According to DFT-PBE, Tm3Fe2Ge3 [Cmcm] has a volume of 18.7 Å³/atom.

At the DFT-PBE level, cubic BaTiO3 ([110] axis strained uniaxially by -2.4%) shows a volume of 12.9 Å³/atom. Experiment gives unstrained BaTiO3 (Pm-3m) a volume of 12.87 Å³/atom (diffraction).

According to DFT (r2SCAN), antifluorite Be2Si ((001) plane strained biaxially by +1%) has a volume of 12.4 Å³/atom.

At the DFT-PBEsol level, wurtzite BeS (at 10 GPa) shows a volume of 13.0 Å³/atom.

According to PET-OMat-S (machine-learned potential), Ba4BiSb [I4mm] ((001) plane strained biaxially by -2%) has a volume of 44.0 Å³/atom.

At the DFT-PBEsol level, Sn3C2Ge [P3m1] shows a volume of 19.5 Å³/atom.

At the MACE-MPA-0 (machine-learned potential) level, Cd2HfSnO6 [P4/mmm] shows a volume of 13.4 Å³/atom.

According to PBE+U, Zn6WO8 [Fm-3m] has a volume of 10.8 Å³/atom.

At the DFT-PBEsol level, CaMg4Y [F-43m] shows a volume of 26.3 Å³/atom.

According to SCAN, CsICl2 [R-3m] has a volume of 35.3 Å³/atom. Experimentally, it has a volume of 35.27 Å³/atom (diffraction).

At the DFT-PBE level, HfWTi2Si4 [Pm] ((010) plane strained biaxially by +1%) shows a volume of 15.4 Å³/atom.

According to MACE-MPA-0 (machine-learned potential), Mg4Zn3O7 [R-3m] has a volume of 9.9 Å³/atom.

At the DFT-PBEsol level, GeSi3O8 [C2] ((001) plane strained biaxially by -0.8%) shows a volume of 14.5 Å³/atom.

According to DFT (LDA), AgAlTe2 [Amm2] has a volume of 26.1 Å³/atom. In experiments on AgAlTe2 (I-42d), the volume is 29.31 Å³/atom (diffraction).

At the DFT-PBEsol level, Ni7AuIn4 [P-6m2] shows a volume of 14.2 Å³/atom.

At the DFT-PBE level, NaRb3H4 [Pmmm] (-0.5% uniaxial strain along [010]) shows a volume of 24.0 Å³/atom.

At the rVV10 level, WMo [Cmmm] shows a volume of 16.3 Å³/atom.

According to DFT-PBE, HfV3Si4 [Pmm2] has a volume of 14.4 Å³/atom.

According to SevenNet-0 (machine-learned potential), Lu2YAlO6 [I4/m] has a volume of 12.1 Å³/atom.

At the DFT-PBEsol level, TaVN2 [P-6] shows a volume of 10.2 Å³/atom.

According to rev-vdW-DF2, SnMoS4 [P-6m2] has a volume of 20.0 Å³/atom.

According to optB88-vdW, Cu3PAs [P-6m2] has a volume of 18.0 Å³/atom.

At the SevenNet-l3i5 (machine-learned potential) level, ScGaAl2N4 [Cm] (at 2.5 GPa) shows a volume of 11.7 Å³/atom.

At the PET-OMat-S (machine-learned potential) level, Al2AsSb [P-4m2] shows a volume of 26.8 Å³/atom.

At the PET-OMat-S (machine-learned potential) level, MgZnHgTe3 [Imm2] shows a volume of 33.6 Å³/atom.

According to DFT-PBEsol, NbVO5 [Cm] (-2.4% biaxial strain in the (001) plane) has a volume of 12.7 Å³/atom.

According to PET-MAD-S 1.6 (machine-learned potential), Sn2Si [Imma] ([010] axis strained uniaxially by +0.5%) has a volume of 29.8 Å³/atom.

At the DFT-PBE level, KMnP [P4/nmm] (at 8 GPa) (remark: not the ground state) shows a volume of 17.5 Å³/atom. When KMnP (P4/nmm) at ambient pressure is measured, the volume is 22.77 Å³/atom (diffraction).

According to PBE+D3(BJ), SnHfS2Te2 [Pm] has a volume of 27.0 Å³/atom.

At the DFT-PBEsol level, ScAlO3 [R3c] shows a volume of 9.7 Å³/atom. Experimentally, ScAlO3 (Pnma) has a volume of 9.30 Å³/atom (293 K, diffraction).

At the PET-MAD-S 1.6 (machine-learned potential) level, TiTa2Nb2Ru5 [P4/mmm] ((001) plane strained biaxially by -1.5%) shows a volume of 15.5 Å³/atom.

According to DFT-PBEsol, Ag [Fm-3m] (at 3 GPa) has a volume of 16.3 Å³/atom. When Ag (Fm-3m) at ambient pressure is measured, the volume is 16.87 Å³/atom (diffraction).